Calculated properties

* cubic STO: vdW-DF3-opt2 compression modulus 182 GPa [measured: bulk modulus 174 GPa (perovskite, isotropic aggregate)]
* chalcopyrite-type ZGP: MS2 (remark: without LO-TO splitting) highest Γ-point phonon frequency 407 cm⁻¹ [measured: highest zone-centre phonon 399 cm⁻¹ (optical phonon spectroscopy)]
* orthorhombic CuFe2S3: r2SCAN+D3 (remark: D3 may have made this false) elastic stiffness constant C33 112 GPa, elastic stiffness constant C44 25.6 GPa, elastic stiffness constant C66 18.8 GPa
* rubidium carbonate (Rb2CO3) (P2_1/c): PBE+D3 average volume per atom 18.2 A^3/atom [measured: volume 17.97 Å³/atom (diffraction)]
* CsDyZnTe3 (Cmcm), on the r2SCAN+rVV10 structure: HISS (remark: 4f levels left out) calculated band-gap energy 2.32 eV [measured: band gap 2.12 eV (approximate value)]
* 1T-vanadium dichloride: r2SCAN (remark: in its own antiferromagnetic order) net magnetic moment μ 0.00 μ_B/atom
* GdAgGe (P-62m): PBE+D3 m_spin(Gd) 6.98 μB
* thortveitite-type manganese(II) pyrophosphate: HSE06+D3 (remark: D3 may have made this false) static dielectric constant 8.8 [measured: static permittivity 7.34 (powder, microwave dielectric measurement)]
* cubic Sc2O3 (Ia-3): revTPSS formation enthalpy -3.62 eV atom⁻¹ [measured: formation enthalpy -1908.7 kJ/mol (298 K)]
* perovskite sodium magnesium fluoride (Pnma): PBE+D3 compression modulus 72 GPa [measured: bulk modulus 75.6 GPa (single crystal, Brillouin scattering)]
* NdVO4 (I41/amd): revPBE (remark: the highest of several in any direction) ωLO(q → 0) 901 cm⁻¹
* tetragonal potassium hydrogen difluoride: revPBE+D3 formation enthalpy -2.30 eV atom⁻¹ [measured: formation enthalpy -221.72 kcal/mol (α, 298 K)]
* CsAg5Te3 (P4_2/mnm), on the r2SCAN+rVV10 structure: HSE06 calculated direct gap Eg^dir 0.52 eV
* Ba2B10O17 (P-1): PBE (remark: it relaxed far from the starting structure) a-axis lattice constant 6.806 Å, c lattice constant 10.293 Å, lattice angle α 75.16 °, crystallographic angle β 82.48 °, unit cell angle ∠(a, b) 72.11 °
* YSAG (yttrium scandium aluminum garnet): PBEsol formation enthalpy -3.47 eV atom⁻¹
* FeB-type YNi (Pnma): r2SCAN+D3 formation enthalpy -0.37 eV atom⁻¹
* AlB2-type manganese diboride (P6/mmm): LAK a-axis lattice constant 3.023 Å, c lattice constant 3.117 Å [measured: a = 3.009, c = 3.037 Å (hexagonal)]
* CaFeSi2O6 (C2/c): PBEsol+U (remark: on the crystal relaxed again in that, with a U of 3.5 eV on Fe) high-frequency dielectric constant ε∞ 3.36
* NiWO4 (P2/c): HSE06+D3 (remark: D3 may have made this false) high-frequency dielectric constant ε∞ 4.91
* rocksalt niobium mononitride: r2SCAN+D4 elastic stiffness constant C33 719 GPa, elastic stiffness constant C44 75.7 GPa, elastic stiffness constant C66 75.7 GPa [measured: C44 117 GPa (295 K, neutron scattering)]
* LaAgSb2 (P4/nmm): r2SCANh formation enthalpy -0.90 eV atom⁻¹
* L12 ScPt3: PBE a-axis lattice constant 4.006 Å [measured: a = 3.954 Å (diffraction)]
* ruthenium(IV) oxide (RuO2) (P4_2/mnm): PBEsol (remark: the same as without the splitting, since it is a metal in PBEsol) maximum phonon frequency at Γ with the non-analytical term correction 715 cm⁻¹
* 2H-SnS2 (P-3m1): revPBE+D3 elastic stiffness constant C33 42.4 GPa, elastic stiffness constant C44 17.2 GPa, elastic stiffness constant C66 49.5 GPa [measured: C33 39 GPa (2H (also labelled 1T), trigonal berndtite, single crystal, 295 K, rho*v_L^2 from time-domain Brillouin scattering velocity)]
* rock-salt NaBr (Fm-3m): HSE06 average volume per atom 27.1 A^3/atom [measured: volume 26.65 Å³/atom (305 K, diffraction)]
* orthorhombic lithium copper vanadate: BLYP (remark: it relaxed far from the starting structure; in its own antiferromagnetic order) net magnetic moment μ 0.00 μ_B/atom [measured: saturation moment per atom 0.1643 μB (single crystal, in a saturating field, along c, 1.3 K, pulsed-field magnetisation)]
* Cs2Hg3S4 (Ibam), on the r2SCAN+rVV10 structure: HSE06 with spin-orbit coupling calculated direct gap Eg^dir 2.89 eV [measured: band gap 2.81 eV (direct)]
* 1T-vanadium diselenide (P-3m1): HSEsol (remark: in its own antiferromagnetic order) net magnetic moment μ 0.00 μ_B/atom
* rhombohedral Sb (R-3m): RPBE orientation-averaged shear modulus G 17.9 GPa, E (polycrystalline average) 43.5 GPa, isotropic transverse contraction ratio 0.216, elastic stiffness constant C11 78.0 GPa, elastic stiffness constant C12 21.5 GPa, elastic stiffness constant C13 15.2 GPa [measured: shear modulus 20.7 GPa (A7), Young's modulus 75.8 GPa, Poisson's ratio 0.251, C11 101 GPa (α-As type), C12 34.5 GPa (single crystal, 295 K), C13 26.4 GPa (single crystal, ultrasonic pulse echo)]
* yttrium iron garnet (YIG): rev-vdW-DF2 average volume per atom 11.7 A^3/atom [measured: volume 11.79 Å³/atom (diffraction)]
* LiYbW2O8 (P2/c): r2SCAN0 a-axis lattice constant 4.933 Å, length of lattice vector b 5.842 Å, c lattice constant 10.798 Å, crystallographic angle β 114.66 °
* alpha-strontium metasilicate (C2/c): B3LYP a-axis lattice constant 12.461 Å, length of lattice vector b 7.223 Å, c lattice constant 10.976 Å, crystallographic angle β 111.59 ° [measured: a = 12.305, b = 7.129, c = 10.861 Å (single crystal, single-crystal diffraction, on the paper's own axes)]